Simulation summary

Task: estimate the SCAN+rVV10 result for Zr₃TaC₂N₂ (space group R-3m, No. 166) (+3% biaxial strain in the (0001) plane).
Answer: density of states within about 0.2 eV of the Fermi level 0.297 states/eV per atom, energy relative to the unstrained cell 33.39 meV/atom and mean in-plane stress, positive in tension 14.73 GPa

Task: estimate the r²SCAN result for epsilon-indium sulfide (-1% biaxial strain in the (11-20) plane) (remark: without LO-TO splitting).
Answer: highest zone-center phonon frequency 348 cm⁻¹
When unstrained In2S3 (tetragonal defect spinel, I41/amd) is measured, the highest zone-centre phonon is 367 cm⁻¹ (Raman scattering).

Q: What does r²SCAN give for Ra3Sr3S2O4 (space group P-1)?
A: The formation energy is -2.48 eV per atom.

Task: estimate the r²SCAN result for Li₂Se (lithium selenide) (space group Fdd2, No. 43).
Answer: static dielectric constant 10.4

Q: What does HSE06 give for Sc₂TeSeH₂ (space group P-6m2, No. 187)?
A: The calculated smallest direct gap is 1.365 eV.

Task: estimate the r²SCAN+D3(BJ) result for YScAg₂ (space group P4/mmm, No. 123).
Answer: formation energy -0.30 eV per atom

Task: estimate the LDA result for CdZnTe₂ (space group R3m, No. 160) (+2.25% shear strain between [1-100] and [0001]).
Answer: energy relative to the unstrained cell 0.716 meV/atom and shear stress 0.331 GPa

Q: What does HSE06 give for Zr₂TaIn (space group P4/mmm, No. 123)?
A: The elastic constant C13 is 93.59 GPa, the elastic constant C33 is 136.8 GPa, the elastic constant C44 is 79.93 GPa, the Poisson's ratio (Hill average) is 0.333, the longitudinal speed of sound in a polycrystal is 4.323 km/s and the transverse speed of sound in a polycrystal is 2.162 km/s.

Task: estimate the PET-OMAD-S (machine-learned potential) result for Sb₃GaPAs₃ (space group R3m, No. 160).
Answer: formation energy 0.07 eV per atom

Q: What does optB86b-vdW give for PoSe₂ (space group C2/m, No. 12) (remark: doubtful: it relaxed to a cell whose proportions differ from the given one's by over 8%)?
A: The lowest optical phonon at the zone centre (negative if imaginary) is 29.70 cm⁻¹.

Q: What does PBEsol+DMFT give for Ti₂Pt₂S₃Se₅ (space group Pm, No. 6) (+0.75% uniaxial strain along [001])?
A: The calculated band gap is 0.00 eV.

Q: What does PET-MAD-S 1.6 (machine-learned potential) give for Ga₃Al₄P₆Bi (space group R3m, No. 160)?
A: The volume is 21.8 Å³ per atom.

Q: What does r²SCAN give for CsRb2CeCl6 (space group R3)?
A: The volume is 39.8 Å³ per atom.

Task: estimate the r²SCAN result for ThIn₂F₆ (space group P-62m, No. 189).
Answer: mean electron effective mass 0.55 electron masses

Task: estimate the optB86b-vdW result for IrAsTe (space group Pmn2₁, No. 31).
Answer: bulk modulus 137 GPa

Q: What does vdW-DF-cx give for Sr₂TlInBr₂Cl₄ (space group P1, No. 1) (remark: doubtful: it relaxed to a cell whose proportions differ from the given one's by over 8%)?
A: The formation energy is -2.05 eV per atom.